{"formula": "C₁₂H₈N₂NaO₈P", "sg": "P1̄, triclinic", "xc": "r2SCAN+rVV10", "volume [Å³ per atom]": 10.1}
{"formula": "C₁₅H₉BrN₂O₃S", "sg": "P1̄, triclinic", "xc": "r2SCAN+rVV10", "volume [Å³ per atom]": 11.0}
{"formula": "Cu₃Fe₂(SeO₃)₆", "sg": "P2₁/c, monoclinic", "xc": "r2SCAN+U", "volume [Å³ per atom]": 13.5, "measured": "volume 13.24 Å³/atom (293 K, diffraction)"}
{"formula": "Sc₂CuAg₃", "sg": "P4mm, tetragonal", "xc": "r2SCAN", "volume [Å³ per atom]": 17.6}
{"formula": "Ba2PtAgZn", "sg": "P21/m", "xc": "r2SCAN", "volume [Å³ per atom]": 30.5}
{"formula": "Mo₄O₁₁", "sg": "Cc, monoclinic", "xc": "r2SCAN+U", "volume [Å³ per atom]": 15.4, "measured": "Mo4O11 (Pna21): volume 15.03 Å³/atom (diffraction)"}
{"formula": "Hf3Ti2Al4", "sg": "C2/m", "xc": "r2SCAN", "volume [Å³ per atom]": 18.2}
{"formula": "La₂NiGaSe₅", "sg": "Cmc2₁, orthorhombic", "xc": "r2SCAN", "volume [Å³ per atom]": 24.8}
{"formula": "HfZr₂Zn₆", "sg": "P6/mmm, hexagonal", "xc": "r2SCAN", "volume [Å³ per atom]": 16.8}
{"formula": "Mg₄ZrAu₅", "sg": "P4/mmm, tetragonal", "xc": "r2SCAN", "volume [Å³ per atom]": 18.0}
{"formula": "SrAg₂In₆", "sg": "P4/mmm, tetragonal", "xc": "r2SCAN", "volume [Å³ per atom]": 25.7}
{"formula": "Mn₂FePd₅", "sg": "I4/mmm, tetragonal", "xc": "r2SCAN", "volume [Å³ per atom]": 14.6}